zinc-blende ZnSe: calculated and measured properties

### Hole mobility at 300 K
| source | value | notes |
|---|---|---|
| lab | 28 cm²/(V s) | zincblende, 300 K, intrinsic |
| lab | 50 cm²/(V s) | 295 K, drift mobility, time of flight |
| PBEsol on HSE06 bands + SOC | 77.03 cm²/(V s) | calculated |

### Shear modulus
| source | value | notes |
|---|---|---|
| lab | 29.1 GPa | - |
| DFT-LDA | 31.1 GPa | calculated |
| GGA-PBE | 27.18 GPa | calculated |
| r2SCAN meta-GGA | 30 GPa | calculated |
| HSEsol | 30.4 GPa | calculated |
| PBE0 | 29.6 GPa | calculated |
| optB88-vdW | 26.6 GPa | calculated |
| PW91 | 27.76 GPa | calculated |
| vdW-DF-C09 | 21.05 GPa | calculated |
| BLYP | 23.92 GPa | calculated |
| r2SCANh | 30.5 GPa | calculated |
| RPBE | 26.1 GPa | calculated |
| vdW-DF3-opt2 | 27.3 GPa | calculated |
| SCAN | 30.26 GPa | calculated |
| GGA-PBEsol | 28.78 GPa | calculated |

### Pressure slope of the gap
| source | value | notes |
|---|---|---|
| lab | 70 meV/GPa | direct gap E0 |
| lab | 67 meV/GPa | direct gap, linear coefficient of quadratic fit |
| lab | 71.7 meV/GPa | direct gap, linear coefficient of quadratic fit |
| lab | 72 meV/GPa | - |
| r2SCAN meta-GGA | 65.9 meV/GPa | calculated |